First-principles data

1. SnPb$_{2}$Se$_{3}$ (Immm, orthorhombic): PET-MAD-S 1.6 (machine-learned potential) volume 28.9 Å³/atom
2. InGa3Se3S (P3m1), +4.5% uniaxial strain along [1-100], other dimensions held: r²SCAN+rVV10 energy relative to the unstrained cell 14.00 meV/atom, uniaxial stress, positive in tension 3.839 GPa
3. hexagonal-diamond Ge: DFT-r2SCAN shear modulus (Hill average) 55.06 GPa, Young's modulus (Hill average) 131.5 GPa, elastic constant C11 153.0 GPa, elastic constant C12 37.45 GPa, elastic constant C13 22.04 GPa, elastic constant C33 176.4 GPa [lab value: Ge (Fd-3m): shear modulus 56.4 GPa (treated as isotropic solid), Young's modulus 133 GPa (single crystal, 298 K, whisker, along its axis)]
4. FeZnLaO$_{4}$ (R3m, rhombohedral), in the unit cell of LuZnFeO$_{4}$: DFT-r2SCAN magnetic moment 0.67 μB/atom
5. Al2PSb (R3m), -0.5% biaxial strain in the (0001) plane: DFT-HSE06 computed band gap 1.10 eV
6. Zn$_{2}$Cd$_{3}$S$_{3}$Se$_{2}$ (R3m, rhombohedral), -3% strain applied along the [1$\bar{1}$00] axis: DFT (LDA) hole mass (harmonic mean over directions) 0.243 m_e
7. HfS2, sheet, +1.5% biaxial strain in its plane: DFT-HSE06 computed smallest direct gap 3.021 eV
8. InYN$_{2}$ (P4/mmm, tetragonal): DFT (LDA) (remark: doubtful) density of states within about 0.2 eV of the Fermi level 0.024 states/eV per atom
9. NbPb$_{2}$YO$_{6}$ (P4/mmm, tetragonal): mBJ computed smallest direct gap 1.928 eV
10. LiF2H (R-3m), +2% biaxial strain in the (0001) plane, other dimensions held: DFT-PBE energy relative to the unstrained cell 0.823 meV/atom, mean in-plane stress, positive in tension 1.631 GPa
11. WTi2VSe8 (Cmm2): r²SCAN+rVV10 density of states within about 0.4 eV of the Fermi level 0.503 states/eV per atom, spin polarisation near the Fermi level 52.46 %, largest spin moment on one atom 1.918 μB
12. NaSbF$_{6}$ (Fm$\bar{3}$m, cubic): DFT-PBEsol volume 18.7 Å³/atom [lab value: volume 17.13 Å³/atom (diffraction)]
13. D022 Al$_{3}$Ta: DFT-r2SCAN (remark: without LO-TO splitting) highest zone-center phonon 369 cm-1
14. Mo$_{3}$WTa$_{2}$C$_{6}$ (Cm, monoclinic): DFT (LDA) density of states within about 0.4 eV of the Fermi level 0.469 states/eV per atom
15. CO$_{2}$ (P6$_{2}$22, hexagonal): DFT (LDA) computed band gap 6.35 eV
16. Al$_{2}$SeS (P6$_{3}$mc, hexagonal): PBE+D3(BJ) bulk modulus 33 GPa
17. In$_{2}$Cu$_{3}$Au$_{3}$ (Amm2, orthorhombic): DFT-PBE volume 17.1 Å³/atom
18. TiBr2, sheet, +2.4% uniaxial strain along a shortest lattice vector, other dimensions held: r²SCAN+rVV10 ionization potential 4.56 eV
19. rock-salt TiC: LDA (VWN) density of states within about 0.2 eV of the Fermi level 0.152 states/eV per atom, mean Fermi velocity 5.567 10⁵ m/s
20. RuP$_{2}$ (Pnnm, orthorhombic), in the unit cell of RuAs$_{2}$: DFT-PBEsol shear modulus (Hill average) 107.8 GPa, Young's modulus (Hill average) 233.6 GPa, Poisson's ratio (Hill average) 0.083, longitudinal speed of sound in a polycrystal 6.600 km/s, transverse speed of sound in a polycrystal 4.450 km/s
21. AlFe$_{2}$Mn (I4/mmm, tetragonal), +1.5% biaxial strain in (100), no Poisson relaxation: DFT (LDA) computed band gap 0.00 eV
22. TaBiO$_{4}$ (Cmmm, orthorhombic): DFT-PBE volume 14.5 Å³/atom [lab value: TaBiO4 (Pnna): volume 13.72 Å³/atom (diffraction)]
23. LuMg$_{3}$ (Pm$\bar{3}$m, cubic): DFT-PBEsol density of states within about 0.2 eV of the Fermi level 0.774 states/eV per atom, mean Fermi velocity 5.397 10⁵ m/s, shear modulus (Hill average) 16.08 GPa, Young's modulus (Hill average) 42.94 GPa, elastic constant C11 46.94 GPa, elastic constant C12 41.64 GPa
24. AlB$_{3}$N$_{2}$As$_{2}$ (Cm, monoclinic): DFT-PBEsol formation energy -0.23 eV/atom